r2SCAN predicts that WPt5 [#123] (under 15 GPa) has a ΔV/V0 of -4.660 %.
r2SCAN gives YGa2 [#63] an electronic density of states near the Fermi level (within about 0.2 eV) of 0.493 states/eV per atom.
HSE06 gives Sc3Zn4Si2 [P-62m] a cell volume per atom of 16.7 Å3/atom.
WC gives ordered CdCu2S2.5Se0.5 [#156] (remark: doubtful: it includes the strain energy of another functional's geometry) an E_form of -0.21 eV/atom.
HSE06 predicts that HgCu5 [#123] has an electronic density of states near the Fermi level (within about 0.2 eV) of 0.237 states/eV per atom.
optPBE-vdW predicts that ordered CaAl1.5Ga2.5 [#6] has a cell volume per atom of 20.8 Å3/atom.
BEEF-vdW gives 1T-PtS2 [#164] (remark: doubtful: it relaxed to a cell whose proportions differ from the given one's by over 8%) a cell volume per atom of 21.6 Å3/atom. Experiment gives it a volume of 18.26 Å³/atom (diffraction).
HSE06 gives Mg2MnTeO6 [#1] (120-degree spiral spin configuration) a calculated band gap of 2.43 eV.
r2SCAN predicts that Ta3W3Cr2 [#71] (constrained to the Ta3W3Mo2 lattice) has a calculated band gap of 0.00 eV.
rVV10 gives C3H9IGe [P21/m] a mass density of 2.278 g/cc, a nearest-neighbor distance averaged over all atoms of 1.269 Å, an a-axis lattice constant of 6.558 Å, a b-axis length of 8.118 Å, a cell length c of 6.741 Å and an angle between the a and c axes of the conventional cell of 96.34 deg.
r²SCAN+D3(BJ) gives Ge2H6O2Se [#63] (remark: doubtful) a conduction-band effective mass of 0.89 mₑ.
PET-OMAD-S (machine-learned potential) gives GeBi2Se2Te2 [#166] (remark: doubtful: it relaxed to a cell whose proportions differ from the given one's by over 8%) a softest optical mode frequency at q = 0 (negative if unstable) of 32.26 cm⁻¹.
r2SCAN predicts that ordered Zr0.75Ti0.25Se [#43] (ε_biax = -0.8% in the (100) plane) has an electronic density of states near the Fermi level (within about 0.4 eV) of 0.475 states/eV per atom, a ΔE vs. the undeformed cell of 1.572 meV/atom and an average in-plane stress (tensile positive) of -1.589 GPa.
r2SCAN predicts that ordered Cs0.5Rb0.5BaP [#115] has an elastic stiffness constant C13 of 13.21 GPa, an elastic stiffness constant C33 of 42.16 GPa, an elastic stiffness constant C44 of 3.25 GPa, a Poisson's ratio (Voigt–Reuss–Hill average) of 0.369, an isotropic aggregate VP of 2.896 km/s and a S-wave velocity of the polycrystalline material of 1.320 km/s.
PBEsol gives TiNi5 [#65] ((001) in-plane biaxial strain of +1.5%, no out-of-plane cell relaxation) a calculated band gap of 0.00 eV.
LDA predicts that Fe2Co3PtNi2 [Cmmm] has an electronic density of states near the Fermi level (within about 0.2 eV) of 0.912 states/eV per atom, a degree of spin polarisation around EF of -33.36 %, a Hill shear modulus of 117.9 GPa, a VRH Young's modulus of 306.2 GPa, a maximum local spin moment of 2.610 μB and an orbital magnetic moment μL of the most magnetic species of 0.063 μB.
rVV10 gives C48H20Cl4 [#2] (under 2 GPa) (remark: without LO-TO splitting) a highest phonon wavenumber at q = 0 (without LO–TO splitting) of 3225 cm⁻¹.
PBEsol gives Ti2VIr2CoAl2 [I222] an electronic density of states near the Fermi level (within about 0.4 eV) of 0.562 states/eV per atom, a degree of spin polarisation around EF of -30.47 %, a maximum local spin moment of 1.630 μB and an E − E(P-4m2 order, 100% unlike pairs) of 19.31 meV/atom.
PBEsol+DMFT predicts that Ru3CuAl4 [Pmmm] has a largest long-lived d-shell local moment in the paramagnetic state of 0.050 μB, a maximum short-time (τ = 0) d-shell moment of 1.361 μB and a ratio of the quasiparticle effective mass to the band mass of 1.096.
HSE06 predicts that Ca5O4Se [#12] (remark: doubtful: it includes the strain energy of another functional's geometry) has an E_form of -2.72 eV/atom.
PET-OMat-S (machine-learned potential) gives Ag2InBi2 [#11] a softest optical mode frequency at q = 0 (negative if unstable) of 14.47 cm⁻¹.
GW (G0W0 from r²SCAN) gives CsNbI5Cl [#1] a calculated direct band gap of 1.709 eV.
HISS+SOC predicts that Pb4Sb6S13 [#1] has a calculated direct band gap of 1.758 eV.
MACE-MPA-0 (machine-learned potential) gives Ca2Ag4Zn3Ga [P-4m2] a bulk modulus B0 of 49 GPa.
HSE12s gives ScGa3C3 [#194] a calculated band gap of 1.12 eV.
rev-vdW-DF2 predicts that PtC2O4 [#14] has a cell volume per atom of 12.7 Å3/atom.
PBEsol predicts that a 2D form of ordered GeSe0.5Te0.5 (strained +0.75% along both in-plane axes) has a calculated direct band gap of 0.772 eV.
PBEsol predicts that BaTeF6 [#5] has a median energy of optical excitations of 9.941 eV.
PBEsol predicts that La2MnCo3P4 [#115] has an electronic density of states near the Fermi level (within about 0.2 eV) of 0.564 states/eV per atom, a Hill shear modulus of 93.51 GPa, a VRH Young's modulus of 234.5 GPa, an elastic stiffness constant C11 of 293.9 GPa, an elastic stiffness constant C12 of 98.65 GPa and an elastic stiffness constant C13 of 106.4 GPa.
GLLB-SC predicts that RbIBr2 [#166] (under uniaxial strain of -1.2% in the [0001] direction) has a calculated direct band gap of 3.985 eV.
PBEsol gives Sr2RuAgZn6 [#12] an E_form of -0.07 eV/atom.
optB88-vdW gives Ba4Cu2Au [#1] (chemically ordered, P1) an electronic density of states near the Fermi level (within about 0.4 eV) of 0.674 states/eV per atom.